Computed values

HfPtRuSi$_{2}$ (I-4m2) by PBEsol => volume 15 Å³ per atom
BeTe$_{2}$Zn (Pmn2$_{1}$) by PBEsol => volume 25 Å³ per atom
Mo$_{2}$Nb$_{3}$W (Cm) by PET-OMat-S (machine-learned potential) => volume 17 Å³ per atom
Ni$_{2}$Pd$_{4}$Pt$_{3}$ (Fmm2) by r2SCAN (remark: doubtful) => volume 14 Å³ per atom
tricobalt boride (I-42m) by PET-OMat-S (machine-learned potential) => volume 9 Å³ per atom [measured: Co3B (Pnma): volume = 9.54 Å³/atom (diffraction)]
PtS$_{7}$Sn$_{3}$Te (R3m) by PBEsol => volume 24 Å³ per atom
Ag$_{5}$Cu$_{3}$ (Pmm2) by EAM (force field) => volume 15 Å³ per atom
Ge$_{3}$Nb$_{2}$Si$_{3}$Ti (C2) by SG4 => volume 15 Å³ per atom
Li$_{2}$Na$_{2}$O$_{4}$Pt (Cm) by PBEsol => volume 12 Å³ per atom
AlCoHfRu (F-43m) by r2SCAN => volume 14 Å³ per atom
HgMgTlY (Imm2) by r2SCAN => volume 24 Å³ per atom
MgYCo2Cu2 (Imm2) by r2SCAN => volume 15 Å³ per atom
Mg$_{2}$S$_{3}$SeZn$_{2}$ (Amm2) by rSCAN => volume 22 Å³ per atom
Cu$_{4}$Ga$_{4}$Sr (I4/m) by PBEsol => volume 17 Å³ per atom
Hg$_{2}$S$_{4}$SeZn$_{3}$ (Cm) by HSE06 => volume 23 Å³ per atom
CoHf$_{2}$N$_{2}$ (I4/mmm) by r2SCAN => volume 12 Å³ per atom
CoMn$_{2}$OS$_{5}$ (Cm) by r2SCAN+rVV10 => volume 17 Å³ per atom
AlFe$_{2}$Zn (P4/mmm) by PET-OMat-S (machine-learned potential) => volume 13 Å³ per atom
ZnHgS2 (Pmc21) by PBEsol => volume 22 Å³ per atom
Nb$_{2}$S$_{6}$V (P-31m) by rVV10 => volume 19 Å³ per atom
CCaRu (P4/nmm) by HISS => volume 19 Å³ per atom
Mg8Cu5AuGe2 (C2/m) by PBEsol => volume 16 Å³ per atom
indium oxide (C2/m) by SevenNet-0 (machine-learned potential) => volume 14 Å³ per atom [measured: In2O3 (R-3c): volume = 12.61 Å³/atom (diffraction)]
LaO$_{2}$Te$_{2}$Y (Aea2) by SevenNet-0 (machine-learned potential) => volume 23 Å³ per atom